stishovite (SiO2) in P42/mnm, (110) surface, 5.9 Å film | r²SCAN+D4 | ionization potential (IP) 8.51 eV [experiment: SiO2 (amorphous): ionisation energy = 9.4 eV]
PdTeSe in P3m1, trigonal | GGA-PBE | electronic DOS in a window of about ±0.4 eV centered on the Fermi energy 0.437 states/eV per atom
Fe<sub>2</sub>TeSO<sub>8</sub>F<sub>2</sub> in C2, monoclinic, neutral O<sub>i</sub> defect, 28 atoms per supercell | r²SCAN | total spin moment per cell 0.000 μ_B | max. atomic spin moment m<sub>s</sub> 3.918 μ_B
TiTaC2 in R-3m, (10-10) surface, 4.5 Å film | GGA-PBEsol | E<sub>surf</sub> 4.44 J m-2
In<sub>4</sub>GaAs<sub>2</sub>Sb<sub>3</sub> in R3m, rhombohedral | GGA-PBE | computed energy band gap 0.00 eV
(100)-oriented t-HfO<sub>2</sub> surface, t<sub>film</sub> = 7.1 Å | RPBE | computed minimum vertical band gap 3.857 eV [experiment: bulk HfO2 (monoclinic, P21/c): smallest direct gap = 5.61 eV (powder, 300 K, diffuse reflectance)]
(001)-oriented PtPdGeSi surface in P2<sub>1</sub>/m, monoclinic, t<sub>film</sub> = 18.2 Å | GGA-PBEsol | E<sub>surf</sub> 1.22 J m-2
CaAl<sub>2</sub>CGe in P3m1, trigonal, neutral Va<sub>Al</sub> defect (4-fold site), 30 atoms per supercell | GGA-PBE | electronic DOS in a window of about ±0.4 eV centered on the Fermi energy 0.173 states/eV per atom